Computed values

NaBiSeTe [P3m1]
functional: PBEsol
density ρ: 5.258 g/cm3
average distance from each atom to its closest neighbor: 2.890 angstrom
lattice parameter a: 5.073 angstrom
lattice parameter c: 6.214 angstrom
mean distance d_avg of the 4 nearest atoms from the Bi site: 2.921 angstrom

hexagonal As2BGa [P-6m2]
functional: rev-vdW-DF2
density ρ: 4.086 g/cm3
average distance from each atom to its closest neighbor: 2.190 angstrom
lattice parameter a: 3.793 angstrom
lattice parameter c: 7.516 angstrom
mean distance d_avg of the 3 nearest atoms from the As site: 2.190 angstrom

NaKCoF4 [I4mm]
functional: PBEsol
density ρ: 3.314 g/cm3
average distance from each atom to its closest neighbor: 2.118 angstrom
lattice parameter a: 3.982 angstrom
lattice parameter c: 12.45 angstrom
mean distance d_avg of the 6 nearest atoms from the Co site: 2.004 angstrom

hexagonal Co3P2Sc [P6/mmm]
functional: PBE
density ρ: 6.316 g/cm3
average distance from each atom to its closest neighbor: 2.352 angstrom
lattice parameter a: 5.012 angstrom
lattice parameter c: 3.429 angstrom
mean distance d_avg of the 18 nearest atoms from the Sc site: 2.989 angstrom

tetragonal Rb2PdBr4 (rubidium tetrabromopalladate(II)) [P4/mmm]
functional: PBEsol
density ρ: 3.898 g/cm3
average distance from each atom to its closest neighbor: 2.737 angstrom
lattice parameter a: 7.488 angstrom
lattice parameter c: 4.536 angstrom
mean distance d_avg of the 8 nearest atoms from the Rb site: 3.492 angstrom

Sc2O3 [R3m]
functional: r2SCAN
density ρ: 3.740 g/cm3
average distance from each atom to its closest neighbor: 2.051 angstrom
lattice parameter a: 3.397 angstrom
lattice parameter c: 18.38 angstrom
minimum nearest-neighbour distance for Sc: 1.970 angstrom
lab value: Sc2O3 (Ia-3): density = 3.86 g/cm³ (calculated theoretical (pore-free) density)

rhombohedral BIr3Li3Nb2 [R3m]
functional: PBEsol
density ρ: 11.38 g/cm3
average distance from each atom to its closest neighbor: 2.164 angstrom
lattice parameter a: 5.557 angstrom
lattice parameter c: 13.00 angstrom
d_avg (Nb site to first-shell neighbours): 2.756 angstrom

trigonal AuInNi [P3m1]
functional: PBEsol
density ρ: 12.60 g/cm3
average distance from each atom to its closest neighbor: 2.578 angstrom
lattice parameter a: 4.398 angstrom
lattice parameter c: 11.66 angstrom
mean distance d_avg of the 14 nearest atoms from the Au site: 3.062 angstrom

cubic GeTa [F-43m]
functional: r2SCAN
density ρ: 8.570 g/cm3
average distance from each atom to its closest neighbor: 2.518 angstrom
lattice parameter a: 5.814 angstrom
mean distance d_avg of the 4 nearest atoms from the Ta site: 2.518 angstrom

hexagonal ordered Ta0.5Nb0.5C [P-6m2]
functional: r2SCAN
density ρ: 9.443 g/cm3
average distance from each atom to its closest neighbor: 2.132 angstrom
lattice parameter a: 3.693 angstrom
lattice parameter c: 4.436 angstrom
mean distance d_avg of the 4 nearest atoms from the C site: 2.153 angstrom

CsBiO2 [C2/c]
functional: PBE
density ρ: 5.911 g/cm3
average distance from each atom to its closest neighbor: 2.329 angstrom
lattice parameter a: 8.469 angstrom
b lattice parameter: 9.774 angstrom
lattice parameter c: 6.088 angstrom
cell angle beta (conventional cell): 123.5 deg

trigonal O4VZr [P-3m1]
functional: PBE+D3(BJ)
density ρ: 4.511 g/cm3
average distance from each atom to its closest neighbor: 2.036 angstrom
lattice parameter a: 3.126 angstrom
lattice parameter c: 8.968 angstrom
mean distance d_avg of the 6 nearest atoms from the V site: 1.998 angstrom

rhombohedral ordered Sn0.25Si0.75 [R3m]
functional: PBE
density ρ: 3.514 g/cm3
average distance from each atom to its closest neighbor: 2.430 angstrom
lattice parameter a: 4.071 angstrom
lattice parameter c: 20.04 angstrom
mean distance d_avg of the 4 nearest atoms from the Sn site: 2.567 angstrom

orthorhombic CHfNW [Pmn2_1]
functional: LDA
density ρ: 14.87 g/cm3
average distance from each atom to its closest neighbor: 2.171 angstrom
lattice parameter a: 2.930 angstrom
b lattice parameter: 5.715 angstrom
lattice parameter c: 5.179 angstrom
mean distance d_avg of the 6 nearest atoms from the Hf site: 2.245 angstrom

Na2TaNbO6 [P4/m]
functional: PBE
density ρ: 5.644 g/cm3
average distance from each atom to its closest neighbor: 2.104 angstrom
lattice parameter a: 5.542 angstrom
lattice parameter c: 3.984 angstrom
mean distance d_avg of the 8 nearest atoms from the Na site: 2.659 angstrom

orthorhombic AgInS2 (silver indium disulfide) [Ama2]
functional: PBEsol
density ρ: 4.971 g/cm3
average distance from each atom to its closest neighbor: 2.453 angstrom
lattice parameter a: 8.186 angstrom
b lattice parameter: 8.169 angstrom
lattice parameter c: 11.46 angstrom
lab value: AgInS2 (chalcopyrite, I-42d): density = 5 g/cm³ (X-ray)

Sn3SiC4 [P-43m], +1.2% biaxial strain in the (001) plane
functional: PBE
density ρ: 6.013 g/cm3
average distance from each atom to its closest neighbor: 2.044 angstrom
d_min(Si–first shell): 1.950 angstrom
longest Si–neighbour distance in the first coordination sphere: 1.950 angstrom
out-of-plane strain ε⊥ for the (001) orientation: -1.025 %

hexagonal B2NSb [P-6m2]
functional: rev-vdW-DF2
density ρ: 4.185 g/cm3
average distance from each atom to its closest neighbor: 1.934 angstrom
lattice parameter a: 3.349 angstrom
mean distance d_avg of the 3 nearest atoms from the Sb site: 1.934 angstrom

AgI [Fm-3m], +0.8% biaxial strain in the (001) plane
functional: PBEsol
density ρ: 7.211 g/cm3
average distance from each atom to its closest neighbor: 2.971 angstrom
d_min(I–first shell): 2.971 angstrom
longest I–neighbour distance in the first coordination sphere: 3.016 angstrom
out-of-plane strain ε⊥ for the (001) orientation: -0.711 %
lab value: unstrained AgI (iodyrite, P63mc): density = 5.7 g/cm³ (calculated from X-ray cell)

tetragonal MoN2Nb [P4/mmm]
functional: PBEsol
density ρ: 8.852 g/cm3
average distance from each atom to its closest neighbor: 2.166 angstrom
lattice parameter a: 3.064 angstrom
lattice parameter c: 4.332 angstrom
mean distance d_avg of the 6 nearest atoms from the Mo site: 2.167 angstrom

trigonal AlGa2InP4 [P3m1], P3m1-ordered, unlike-pair fraction 30%
functional: PBEsol
density ρ: 3.921 g/cm3
average distance from each atom to its closest neighbor: 2.381 angstrom
lattice parameter a: 3.914 angstrom
lattice parameter c: 25.86 angstrom

tetragonal ordered Cd0.2Zn0.8S [I-4m2]
functional: PBEsol
density ρ: 4.379 g/cm3
average distance from each atom to its closest neighbor: 2.344 angstrom
lattice parameter a: 3.842 angstrom
lattice parameter c: 27.45 angstrom
mean distance d_avg of the 4 nearest atoms from the S site: 2.363 angstrom

Ti3W3Al2C4 [P3m1]
functional: PBE
density ρ: 8.819 g/cm3
average distance from each atom to its closest neighbor: 2.233 angstrom
lattice parameter a: 3.040 angstrom
lattice parameter c: 18.75 angstrom
d_avg (W site to first-shell neighbours): 2.161 angstrom

orthorhombic IrNbPtTa5 [Pmm2]
functional: r2SCAN
density ρ: 16.78 g/cm3
average distance from each atom to its closest neighbor: 2.642 angstrom
lattice parameter a: 5.166 angstrom
b lattice parameter: 5.166 angstrom
lattice parameter c: 5.137 angstrom
mean distance d_avg of the 14 nearest atoms from the Ta site: 2.996 angstrom

trigonal GaO3Sc [P3m1]
functional: PBE+D3(BJ)
density ρ: 4.556 g/cm3
average distance from each atom to its closest neighbor: 1.926 angstrom
lattice parameter a: 3.199 angstrom
lattice parameter c: 6.692 angstrom
mean distance d_avg of the 4 nearest atoms from the Ga site: 1.890 angstrom

cubic HfO6Pb2Zr [Fm-3m]
functional: r2SCAN
density ρ: 9.128 g/cm3
average distance from each atom to its closest neighbor: 2.234 angstrom
lattice parameter a: 8.280 angstrom
mean distance d_avg of the 12 nearest atoms from the Pb site: 2.927 angstrom

rhombohedral BBe2F2KO3 [R-3c]
functional: PBEsol
density ρ: 2.417 g/cm3
average distance from each atom to its closest neighbor: 1.593 angstrom
lattice parameter a: 4.424 angstrom
lattice parameter c: 37.44 angstrom
minimum nearest-neighbour distance for Be: 1.526 angstrom
lab value: a = 4.429, c = 37.11 Å (R-3c layered structure, 300 K, synchrotron powder XRD); BBe2F2KO3 (R32): density = 2.41 g/cm³ (single crystal)

enargite-type copper(I) tetrathiophosphate
functional: PBEsol
density ρ: 4.298 g/cm3
average distance from each atom to its closest neighbor: 2.156 angstrom
lattice parameter a: 7.185 angstrom
b lattice parameter: 6.260 angstrom
lattice parameter c: 6.011 angstrom
mean distance d_avg of the 4 nearest atoms from the Cu site: 2.268 angstrom
lab value: a = 7.282, b = 6.339, c = 6.075 Å (diffraction, on the paper's own axes)

cubic ordered Cd0.75Zn0.25Se [P-43m]
functional: PBE
density ρ: 5.287 g/cm3
average distance from each atom to its closest neighbor: 2.574 angstrom
lattice parameter a: 6.088 angstrom
mean distance d_avg of the 4 nearest atoms from the Se site: 2.638 angstrom

tetragonal O6PbSnSrTi [P4_2/mmc]
functional: PBE
density ρ: 7.026 g/cm3
average distance from each atom to its closest neighbor: 2.160 angstrom
lattice parameter a: 5.701 angstrom
lattice parameter c: 8.108 angstrom

tetragonal AsAu2Mn2Sb [P4mm]
functional: PBEsol
density ρ: 10.98 g/cm3
average distance from each atom to its closest neighbor: 2.648 angstrom
lattice parameter a: 3.747 angstrom
lattice parameter c: 7.545 angstrom
mean distance d_avg of the 12 nearest atoms from the Au site: 2.944 angstrom

daubréelite (iron thiochromite), (001)-plane biaxial strain: -0.5%
functional: PBE
remark: not the ground state
density ρ: 3.857 g/cm3
average distance from each atom to its closest neighbor: 2.335 angstrom
d_min(S–first shell): 2.305 angstrom
longest S–neighbour distance in the first coordination sphere: 2.416 angstrom
out-of-plane strain ε⊥ for the (001) orientation: 0.461 %
lab value: unstrained FeCr2S4 (daubréelite, Fd-3m): density = 3.842 g/cm³ (X-ray)